Calculated properties

formula, symmetry, system, lab value, theory, remark, result
tetragonal CuHfTi(110) surface, No. 107, 8.6 Å film, -, r²SCAN, -, density of states within about 0.2 eV of the Fermi level 1.213 states/eV per atom
orthorhombic ordered Hf0.5Zr1.5N, No. 38, "S-for-N substitution (next to 1 Hf and 5 Zr), 1 in 8", -, HSE03, -, density of states within about 0.4 eV of the Fermi level 0.366 states/eV per atom
tetragonal LaSiZn, No. 119, "neutral Zn vacancy, 30-atom cell, from the pure elements", -, r²SCAN+SOC, doubtful: it includes the strain energy of another functional's geometry, formation energy 1.4 eV
trigonal Cr2Mn3V4(11-20) surface, No. 164, 8.0 Å film, -, HSEsol, -, calculated band gap 0.0 eV
zinc-blende ZnS, F-43m, "Ni substituting for Zn, 1 in 16", -, LDA, doubtful: it includes the strain energy of another functional's geometry, substitution energy 2.0 eV
La5InTe4, I4/m, "S substituting for Te, 1 in 16", -, r²SCAN, -, density of states within about 0.4 eV of the Fermi level 0.486 states/eV per atom
orthorhombic ordered Sc0.25In0.5Al0.25N, No. 38, "Ti-for-Sc substitution, 1 in 4", -, optB88-vdW, -, calculated widest gap near the Fermi level 1.370 eV; calculated gap between filled and empty levels 0.000 eV
triclinic CaNbO4(110) surface, No. 2, 11.2 Å film, -, MACE-MPA-0 (machine-learned potential), -, surface energy 0.5 J/m2
trigonal CrNbP, No. 157, "As-for-P substitution (next to 6 Cr and 3 Nb), 1 in 9", -, r²SCAN+rVV10, -, density of states within about 0.4 eV of the Fermi level 0.584 states/eV per atom; net spin moment of the cell 0.000 μB; largest spin moment on one atom 0.000 μB
rhombohedral Cu7In6(10-11) surface, No. 166, 13.3 Å film, -, AM05, -, density of states within about 0.2 eV of the Fermi level 0.302 states/eV per atom
tetragonal BrF4K, No. 140, "neutral F vacancy, 24-atom cell", -, r²SCAN, -, calculated widest gap near the Fermi level 1.785 eV; calculated gap between filled and empty levels 1.499 eV
NbMoSi, P-62m, "Mn substituting for Mo, 11.1% Mn", -, r²SCAN, -, lattice constant a 6.874 Å; lattice constant c 3.332 Å; mean distance from the doped site to its 4 nearest neighbours 2.435 Å; change in volume per atom -1.288 %
Hf2ZrTiSe8, P2, -, -, r²SCAN+D3(BJ), -, lattice constant a 6.144 Å; lattice constant b 7.422 Å; lattice constant c 6.421 Å; density 6.396 g/cm³; mean distance to the nearest neighbour 2.613 Å; β of the conventional cell 90.08 °
thortveitite-type As2Mn2O7, -, -, "volume 12.57 Å³/atom (295 K, diffraction)", r²SCAN, not the ground state, volume 13 Å³/atom
tetragonal ordered Ca3Ga0.5Al0.5(100) surface, No. 139, 10.5 Å film, -, vdW-DF3-opt1, -, density of states within about 0.2 eV of the Fermi level 0.862 states/eV per atom
monoclinic HgSe2Te, No. 12, "2D form, 3 layers", -, r²SCAN+D3(BJ), -, electron affinity 4.3 eV